Computed values

Task: estimate the r2SCAN+rVV10 result for Si-site Fe in beta-cristobalite SiO2 (space group #122) (1 in 8).
Answer: net μ_spin per cell 4 μB and largest single-site spin moment (m_max) 3.084 μB

Q: What does HSE06 give for the (100) surface of NbAu (space group #67) (7.2 Å film) (remark: doubtful: it includes the strain energy of another functional's geometry)?
A: The surface energy σ is 1.76 J/m^2.

Task: estimate the r2SCAN+rVV10 result for the (110) surface of GaVO4 (space group Cmcm) (4.6 Å film).
Answer: calculated energy gap 2.59 eV

Task: estimate the AM05 result for Mg-site Li (site 5 of 5) in Mg15Co (space group #187) (1 in 45) (remark: doubtful: it includes the strain energy of another functional's geometry).
Answer: energy of substitution 0.08 eV

Task: estimate the PBEsol result for the (110) surface of WCrFeAl (space group #216) (8.3 Å film).
Answer: magnetic moment 0.49 μ_B/atom

Task: estimate the PBEsol result for cubic BaZrO3 (space group #221).
Answer: V/N 14.6 Å^3/atom
Measurements on it find a volume of 14.73 Å³/atom (diffraction).

Q: What does LAK give for MgAl3Sc2Cd2 (space group #71)?
A: The DOS near EF (about ±0.4 eV) is 0.430 states/eV per atom.

Task: estimate the vdW-DF-cx result for a neutral V vacancy in V2Al (space group I4/mmm) (27-atom cell).
Answer: DOS near EF (about ±0.4 eV) 0.984 states/eV per atom